* AlGaIn2P4 [P3m1]: PBEsol (remark: without LO-TO splitting) highest phonon wavenumber at q = 0 (without LO–TO splitting) 432 1/cm
* YCrF6 [R-3], -4.5% biaxial strain in the (0001) plane: r2SCAN+rVV10 average volume per atom 15.1 A^3/atom
* Cd2BeTe3 [P3m1], (0001) plane strained biaxially by +2.4%: mBEEF average volume per atom 31.9 A^3/atom
* LiSrSb [P-6m2]: PET-OMat-S (machine-learned potential) formation enthalpy -0.86 eV per atom
* VZr2C [P-6m2]: optB88-vdW electronic DOS in a window of about ±0.2 eV centered on the Fermi energy 1.164 states/eV per atom
* K2FrI2Cl [Cm]: AM05 calculated band gap 3.66 eV
* trigonal selenium [P3121], under +2.25% shear between [0001] and [1-100]: rev-vdW-DF2 lowest Γ-point phonon frequency excluding acoustic modes (imaginary reported as negative) 114.3 1/cm
* LaLuO3 (lanthanum lutetium oxide) [P63/mmc], in the LaScO3 lattice: HSE06 calculated lowest direct band-gap energy E_dir 4.959 eV; vs experimental value: unstrained LaLuO3 (perovskite, Pnma): optical gap = 5.6 eV
* Ag2YMgSi2 [P-3m1]: MS-PBEl electronic DOS in a window of about ±0.2 eV centered on the Fermi energy 0.319 states/eV per atom
* Cd5Ca [P6/mmm], in the CaAu5 lattice: PBEsol+SOC electronic DOS in a window of about ±0.2 eV centered on the Fermi energy 0.318 states/eV per atom
* La2O2S (lanthanum oxysulfide) [Pnnm]: OFR2 formation enthalpy -3.26 eV per atom; vs experimental value: La2O2S (P-3m1): formation enthalpy = -1724 kJ/mol, or -3.573 eV/atom (powder, average of compiled experimental values)
* NbTi2 [Cmcm]: OFR2 formation enthalpy 0.09 eV per atom